formula, symmetry, system, method, remark, result, measured
Y4Mn3Al5, P-6m2, (0001) surface, DFT-r2SCAN, -, surface energy σ 1.29 J m⁻², -
Sc2WO5, Pmm2, -, DFT-r2SCAN, -, theoretical energy band gap 0.00 eV, -
(010) MnCo surface, Imma, -, DFT-r2SCAN, -, surface energy σ 2.22 J m⁻², -
V4CP2, P-62m, -, DFT-r2SCAN, -, compression modulus 222 GPa, -
Au2Si3Bi, P-1, -, DFT-r2SCAN, -, theoretical density 8.85 g cm⁻³; energy relative to competing phases 58 meV atom⁻¹; crystal binding energy relative to isolated atoms 3.81 eV/atom; D(E_F) 0.17 per eV per atom, -
MnFeCo, Cmcm, -, DFT-r2SCAN, -, shear modulus 98 GPa; elastic modulus 240 GPa, -
(110) Ta2RuSi surface, P42/n, -, DFT-r2SCAN, -, surface energy σ 2.36 J m⁻², -
Pt2CuAl, I4/mmm, -, DFT-r2SCAN, -, shear modulus 81.3 GPa; elastic modulus 217 GPa, -
zinc-blende aluminium arsenide, F-43m, -, r2SCAN+rVV10, -, theoretical density 3.72 g cm⁻³; crystal binding energy relative to isolated atoms 4.01 eV/atom, "density 3.76 g/cm³ (zincblende, calculated from lattice parameter), cohesive energy 3.78 eV per atom"
PtTi4N3, P63/mmc, -, DFT-r2SCAN, -, V/N 11.1 Å³ per atom, -
BaSc2O4, Fd-3m, -, the RPA on the volume (on r2SCAN's orbitals), -, RPA equilibrium volume 15.09 Å³ per atom, BaSc2O4 (C2/c): volume 14.05 Å³/atom (diffraction)
LaHfSbO6, P21/c, -, r2SCAN+rVV10, -, magnetic moment per atom 0.00 μ_B/atom, -
InWO4, Cmmm, -, r2SCAN+U, -, compression modulus 214 GPa, -
TcCo2Ru, P3m1, -, DFT-r2SCAN, the magnetic order is undecided, magnetic moment per atom 0.85 μ_B/atom, -
Cu3MoO3, Pmm2, -, DFT-r2SCAN, -, V/N 12.6 Å³ per atom, -
(20-21) Y2ZrBi2Se surface, P63/mmc, -, DFT-r2SCAN, perhaps lowered by a distortion, surface energy σ 0.90 J m⁻², -
Hf2FeAl3, P4332, -, DFT-r2SCAN, -, heat of formation -0.48 eV/atom, -
MnS2, I-42d, "double counting: fixed, bands: r2scan, kelvin: 600", r2SCAN+DMFT at 600 K with a fixed double counting, -, "proportion of states on the magnetic ions at the poorer edge of the DMFT band gap, defined as 0 if the gap is absent or set by a broad band 0.00 %", -
GaHF4, Imma, -, r2SCAN+rVV10, -, theoretical density 4.43 g cm⁻³; energy relative to competing phases 107 meV atom⁻¹; crystal binding energy relative to isolated atoms 3.90 eV/atom, -
TaFe3, Cmcm, -, DFT-r2SCAN, -, maximum local magnetic moment 2.79 μB; net magnetization 1.27 T; unsigned degree of spin polarisation at E_F 4 %, -
(211) MnCoIrSi surface, F-43m, -, r2SCAN+rVV10, -, surface energy σ 2.72 J m⁻², -
RbPbI3, Pnma, -, DFT-r2SCAN, -, electronic part of the relative permittivity at the r²SCAN level 4.88, "RbPbI3 (Pnma): electronic permittivity 4.82 (film, refractive index from interference)"
Ti2MnIr, P4/mmm, -, DFT-r2SCAN, -, magnetic moment per atom 0.00 μ_B/atom, -
Co3Si5, C2/m, "u: 8.4, double counting: fixed, bands: r2scan, kelvin: 600", r2SCAN+DMFT at 600 K with U = 8.4 eV and a fixed double counting, -, "proportion of states on the magnetic ions at the poorer edge of the DMFT band gap, defined as 0 if the gap is absent or set by a broad band 0.00 %", -
Mn2CoAl3, C2/m, -, DFT-r2SCAN, -, heat of formation -0.33 eV/atom, -
K2NiF4-type Ba2RuO4, I4/mmm, -, DFT-r2SCAN, -, V/N 15.3 Å³ per atom, -
TaPtTe3, P21/c, -, r2SCAN+rVV10, -, magnetic moment per atom 0.00 μ_B/atom, -
MgMn2Te3, P4/nmm, -, r2SCAN+rVV10, -, maximum local magnetic moment 4.14 μB; net magnetization 0.00 T; energy gain of the FM state over the most stable alternative spin configuration -404 meV per magnetic atom, -
(10-14) Zr2Nb4Mn7 surface, R-3m, -, DFT-r2SCAN, -, electron work function 3.97 eV, -
vanadium(IV) oxide, C2/c, -, r2SCAN+U, -, shear modulus 69 GPa; elastic modulus 172 GPa, -
TaV2C2, P21/m, -, DFT-r2SCAN, -, magnetic moment per atom 0.00 μ_B/atom, -
Fe3Ni, Pm-3n, -, DFT-r2SCAN, -, compression modulus 183 GPa, -